DFT results

At the DFT-PBE level, the (100) surface of In3AsSb2 (Imm2) (6.9 Å film) shows an electron affinity (EA) of 4.31 eV. According to HSE06@PBE, the (11-20) surface of wurtzite GaP (P63mc) (5.7 Å film) has a theoretical band-gap energy of 1.76 eV. In experiments on GaP (wurtzite, P63mc), the band gap is 2.13 eV (nanostructure, 4 K). According to PBEsol+U, a N-on-O substitution in CaCu<sub>2</sub>O<sub>2</sub> (I4<sub>1</sub>/amd) (25% N-doped) has a total spin moment m<sub>s</sub> of the cell of 0.991 μ_B and a maximum local spin moment of 0.206 μ_B. According to HSEsol, a Ge-on-Sb substitution in AlAs<sub>2</sub>In<sub>2</sub>Sb (P3m1) (on 1 of 4 sublattice sites) (remark: doubtful) has a total spin moment m<sub>s</sub> of the cell of 0.000 μ_B and a maximum local spin moment of 0.000 μ_B. According to rev-vdW-DF2, a neutral missing As atom (site 4 of 4) in ordered Ga<sub>0.75</sub>Al<sub>0.25</sub>As (P3m1) (32-atom supercell, referenced to the pure elements) (remark: doubtful: it includes the strain energy of another functional's geometry) has a formation energy E<sub>f</sub> of 2.72 eV. According to DFT (r2SCAN), a neutral Al interstitial in InAlO3 (R3m) (35-atom cell) has a theoretical largest energy gap near the Fermi level of 1.894 eV and a theoretical HOMO-LUMO gap of 0.000 eV. According to SevenNet-l3i5+D3(BJ) (machine-learned potential), ordered Hf<sub>0.5</sub>Zr<sub>0.5</sub>O<sub>2</sub> (P2<sub>1</sub>) has a volume per atom of 11.7 Å^3/atom. At the DFT-PBE level, a (10-10) slab of C<sub>2</sub>SiW (P6<sub>3</sub>mc) (t<sub>film</sub> = 5.4 Å) (remark: doubtful) shows an electronic DOS in a window of about ±0.2 eV centered on the Fermi energy of 0.239 states/eV per atom.